Simulation summary

At the r2SCAN level, ZrWRe2N6 (space group Cmcm, No. 63) shows a ρ of 10.62 g/cm3, an energy relative to competing phases of -121 meV/atom and an atomization energy per atom of 6.47 eV/atom.
At the derived from displacements and Berry phases for the dielectric response (r2SCAN+U) level, Mn6Ti5Ge7O30 (space group P-1, No. 2) shows a lowest polar phonon frequency of 94 1/cm.
At the rev-vdW-DF2 level, Tl2SrTe2 (space group P-3m1, No. 164) shows a mean atomic volume of 38 Å^3/atom.
At the r2SCAN+rVV10, with independent particles level, Li4Ag2BiSb (space group P-4m2) shows an imaginary part of the film's refractive index at 365 nm of 3.07 and a film refractive index at 365 nm of 4.01.
Measurements on the (311) surface of Cu (Fm-3m) find a work function of 4.42 eV ((311) face). At the r2SCAN level, fcc copper(311) surface shows a WF of 4.5 eV.
According to Boltzmann equation in PET-MAD, on a structure that the potential relaxed and DFT didn't, Cu3O4 (space group P2_1/c, No. 14) (temperature: 300) has a wave-like tunneling fraction of κ_L at 300 K from the Boltzmann transport equation with a machine learning potential of 0.68 %, a fractional four-phonon scattering rate Γ_4/Γ_tot of heat-carrying phonons at 300 K from the Boltzmann transport equation (BTE) using an ML interatomic potential of 3.7 %, a κ-weighted median phonon MFP (MLIP, BTE, 300 K) of 81.5 nm, a lattice thermal conductivity κ_a at 300 K (Boltzmann transport, ML potential) of 18.84 W/m-K, a κ_L along b at 300 K (BTE, MLIP) of 40.39 W/m-K and a κ_L along c at 300 K (MLIP-BTE) of 37.62 W/m-K.
According to HSE06, on the structure from r2SCAN+U, NiHfO3 (space group R-3) has a high-frequency dielectric constant ε_∞ of 4.25.
According to r2SCAN, AgPtAl2O4 (space group P2/m, No. 10) has a bulk modulus of 199 GPa.